Calculated properties

DFT-PBEsol gives F substituting for O (site 3 of 5) in SrBiVO5 in P-1 (1 in 20) a net μ_spin per cell of 1 μB and a largest local magnetic moment (spin contribution) of 0.233 μB.

Measurements on MgGeN2 (Pna21) find a band gap of 4.28 eV (film, optical transmittance). hybrid DFT (HSE06) predicts that Ag substituting for Mg in orthorhombic MgGeN2 in Pna21 (1 in 8) has a theoretical largest energy gap near the Fermi level of 2.179 eV, a theoretical energy gap between occupied and unoccupied states of 0.922 eV, a net μ_spin per cell of 1 μB and a largest local magnetic moment (spin contribution) of 0.300 μB.

hybrid DFT (HSE06) predicts that Be substituting for Sn in ilmenite CdSnO3 in R-3 (1 in 8) (remark: doubtful: it includes the strain energy of another functional's geometry) has an energy of substitution of 3.61 eV.

r2SCAN+D3(BJ) gives Cl at the Te position (site 1 of 2) in Sb4Te2Se in No. 12 (1 in 12) a theoretical energy gap between occupied and unoccupied states of 0.000 eV.